Simulation summary

Task: estimate the r2SCAN result for Ga₄InAlAu₂La₂ (No. 25) (m/n superlattice, m = 2, n = 2).
Answer: ΔHf -0.71 eV atom⁻¹

Q: What does optB88-vdW give for AgLi₃H₄S₄ (No. 3)?
A: The electron band mass is 0.45 m_0.

Task: estimate the PBEsol+DMFT result for Fe₄Mn₂SiGe (No. 123) (m/n superlattice, m = 2, n = 2).
Answer: largest persistent d-electron local moment in the paramagnet 2.331 Bohr magnetons and largest instantaneous d-shell magnetic moment 2.840 Bohr magnetons

Task: estimate the PBEsol result for Ni₄LuYSb₂ (No. 187) (m/n superlattice, m = 1, n = 1).
Answer: average volume per atom 16.7 Å³ per atom

Task: estimate the PBEsol+U result for MnWO₄ (No. 63) (remark: not the ground state).
Answer: largest local magnetic moment (spin contribution) 4.619 Bohr magnetons
Measurements on MnWO4 (wolframite, monoclinic P2/c) find an ordered moment of 4.5 μB (for Mn, 9 K, neutron diffraction).

Q: What does PET-OMat-S+D3(BJ) (machine-learned potential) give for Ti₂Fe₄SiGe (No. 129) (m/n superlattice, m = 2, n = 2)?
A: The compression modulus is 236 GPa.

Task: estimate the HSE06 result for CoFeLa₄Ba₂ (No. 160) (m/n superlattice, m = 1, n = 1).
Answer: average volume per atom 37.3 Å³ per atom

Task: estimate the r2SCAN result for Ta2AsP (Imm2) (3 + 3 superlattice).
Answer: average volume per atom 16.6 Å³ per atom